Calculated properties

Crystal & Symmetry & Case & measured & Functional & Remark & Result \\
\hline
SnCdTe2 & R3m & +3% shear strain between [1-100] and [11-20] & - & PET-OMat-S+D3(BJ) (machine-learned potential) & - & energy relative to the unstrained structure 0.931 meV per atom; shear stress 0.282 GPa \\
rhombohedral Cl$_2$CuLi & R$\bar{3}$m & at 6 GPa & - & r2SCAN+D3(BJ) & - & average volume per atom 14.7 Å^3/atom \\
rhombohedral CIn$_2$N & R$\bar{3}$m & - & - & PBE & - & lowest optical phonon frequency at Γ (imaginary shown as negative) 108.2 1/cm \\
wurtzite InP & - & - & InP (F-43m): density = 4.81 g/cm³; InP (P63mc): a = 4.142, c = 6.801 Å (nanostructure, X-ray diffraction) & PBEsol & - & lattice parameter a 4.142 angstrom; length of lattice vector c 6.799 angstrom; mass per unit volume 4.792 g cm⁻³; average nearest-neighbor distance 2.539 angstrom; shortest In nearest-neighbour distance 2.539 angstrom; d$_{max}$ from In to its first coordination shell 2.547 angstrom \\
Mg2EuCu9 & P63/mmc & - & - & LDA & doubtful & density of states within about 0.4 eV of the Fermi energy 0.704 states/eV per atom; spin polarisation in the vicinity of the Fermi level 45.10 % \\
tetragonal Cu$_2$HfSe$_4$Zn & I$\bar{4}$2m & - & - & r2SCAN & doubtful & reciprocal of the direction-averaged inverse hole effective mass 1.574 m0 \\
BaTiGe & P4/nmm & +0.8% biaxial strain in the (001) plane & - & PBE & - & calculated energy band gap 0.00 eV \\
tetragonal CrN$_2$Zr & P4/mmm & +0.75% biaxial strain in the (001) plane & - & PET-OMat-S (machine-learned potential) & - & average volume per atom 11.0 Å^3/atom \\
hcp Hf & - & - & volume = 22.35 Å³/atom (diffraction) & CHGNet 0.3.0 (machine-learned potential) & - & average volume per atom 22.4 Å^3/atom \\
tetragonal ordered Sc$_{0.25}$In$_{0.25}$Al$_{0.5}$N & I$\bar{4}$ & - & - & PBE & - & lattice parameter a 4.726 angstrom; length of lattice vector c 9.149 angstrom; mass per unit volume 4.385 g cm⁻³; average nearest-neighbor distance 1.973 angstrom; shortest In nearest-neighbour distance 2.185 angstrom; d$_{max}$ from In to its first coordination shell 2.185 angstrom \\
cubic Sb & Im$\bar{3}$m & - & Sb (R-3m): volume = 29.99 Å³/atom (78 K, diffraction) & PBEsol & - & average volume per atom 25.9 Å^3/atom \\
monoclinic GeO$_6$Si$_2$ & C2 & -1.2% uniaxial strain along [100] & - & PBE & - & energy relative to the unstrained structure 0.511 meV per atom; longitudinal stress in uniaxial tension (+) or compression (−) -0.739 GPa \\
cubic PtSi & Fm$\bar{3}$m & - & PtSi (Pnma): formation enthalpy = -120 kJ/mol (298.15 K) & r2SCAN & - & ΔE$_f$ -0.30 eV/atom \\
CdGeAs2 & Aem2 & - & - & PET-MAD-S 1.6 (machine-learned potential) & - & average volume per atom 25.4 Å^3/atom \\
tetragonal Ga$_5$In$_2$N$_7$ & I$\bar{4}$m2 & - & - & PBEsol & - & lattice parameter a 3.267 angstrom; length of lattice vector c 32.66 angstrom; mass per unit volume 6.444 g cm⁻³; average nearest-neighbor distance 1.984 angstrom \\
rhombohedral F$_3$Fe & R$\bar{3}$c & +1.5% biaxial strain in the (0001) plane & - & HSE03 & - & net spin moment 0.00 μB/atom \\
tetragonal AlN$_2$Y & P4/mmm & - & - & SevenNet-0 (machine-learned potential) & - & bulk elastic modulus 197 GPa \\
rhombohedral NSr$_2$ & R$\bar{3}$m & - & - & optB88-vdW & - & density of states within about 0.2 eV of the Fermi energy 0.340 states/eV per atom; average v$_F$ 4.460 10⁵ m/s \\
A-type O$_3$Y$_2$ & P$\bar{3}$m1 & +1% biaxial strain in the (10-10) plane & - & PBEsol & - & lowest optical phonon frequency at Γ (imaginary shown as negative) 137.5 1/cm \\
eta-Cu$_2$In & - & - & formation enthalpy = -24 kJ/mol (η) & PW91 & - & ΔE$_f$ 0.11 eV/atom \\
In2Al5N7 & I-4m2 & - & - & PET-OMat-S (machine-learned potential) & - & arithmetic mean of the Voigt and Reuss shear moduli 93.24 GPa; Young's modulus (Voigt–Reuss–Hill average) 235.9 GPa; C11 320.1 GPa; C12 49.65 GPa; C13 135.1 GPa; C33 228.3 GPa \\
monoclinic AlSe & C2/m & - & - & rev-vdW-DF2 & - & average volume per atom 25.7 Å^3/atom \\
rhombohedral ordered Ta$_{0.5}$Nb$_{0.5}$W$_{2.5}$Mo$_{0.5}$ & R3m & +1.6% biaxial strain in the (0001) plane & - & r2SCAN+rVV10 & - & density of states within about 0.2 eV of the Fermi energy 0.380 states/eV per atom \\
trigonal CGe$_2$Si$_9$ & P3m1 & - & - & PET-MAD-S 1.6 (machine-learned potential) & - & bulk elastic modulus 92 GPa \\
hexagonal Au$_2$S$_6$TeV$_3$ & P$\bar{6}$2m & - & - & r2SCAN & - & mass per unit volume 6.886 g cm⁻³; average nearest-neighbor distance 2.375 angstrom; lattice parameter a 5.551 angstrom; length of lattice vector c 7.833 angstrom; ⟨d$_{NN}$⟩ (Au site, 2-fold coordination) 2.443 angstrom \\
monoclinic Cl$_4$Zr & P2/c & - & - & PBE+D3(BJ) & doubtful & average nearest-neighbor distance 2.392 angstrom \\
B1 SeY & - & at 4 GPa & SeY (Fm-3m) at ambient pressure: volume = 23.19 Å³/atom (diffraction) & PW91 & - & average volume per atom 22.9 Å^3/atom \\
monoclinic BiS$_2$Sb$_3$Te$_4$ & Cm & +1.6% uniaxial strain along [100] & - & PBE+D3(BJ) & - & average volume per atom 29.4 Å^3/atom \\
trigonal N$_2$SiZn & P3m1 & -1% uniaxial strain along [0001] & - & PBE & - & mean transverse strain ε$_{trans}$ 0.200 % \\
Cs5RbF6 & P-3m1 & - & - & PBE+D3(BJ) & - & electron effective mass m* 0.66 m0 \\
tetragonal CSi$_3$ & P$\bar{4}$m2 & - & - & MACE-MPA-0 (machine-learned potential) & doubtful: it relaxed to a cell whose proportions differ from the given one's by over 8% & arithmetic mean of the Voigt and Reuss shear moduli 48.40 GPa; Young's modulus (Voigt–Reuss–Hill average) 126.7 GPa; C11 167.6 GPa; C12 61.10 GPa; C13 91.23 GPa; C33 177.1 GPa \\
Si8GeCSn6 & Cm & +1.6% uniaxial strain along [001] & - & PBE & - & density of states within about 0.4 eV of the Fermi energy 0.210 states/eV per atom; energy relative to the unstrained structure 0.966 meV per atom; longitudinal stress in uniaxial tension (+) or compression (−) 0.890 GPa \\